DFT (PBEsol) run on YRu2BP (space group Cmcm) finished: atomic volume = 14.7 Å³ per atom
rVV10 run on NbS2 (space group P63/mmc), -1% uniaxial strain along [11-20] finished: atomic volume = 19.6 Å³ per atom
DFT (PBEsol) run on In2SnGeGa2Te6 (space group Amm2) finished: atomic volume = 27.5 Å³ per atom
DFT (r2SCAN) run on rock-salt ZnO (space group Fm-3m), -0.5% uniaxial strain along [111] finished: atomic volume = 9.7 Å³ per atom; vs experiment: unstrained ZnO (P63mc): volume = 11.90 Å³/atom (298 K, diffraction)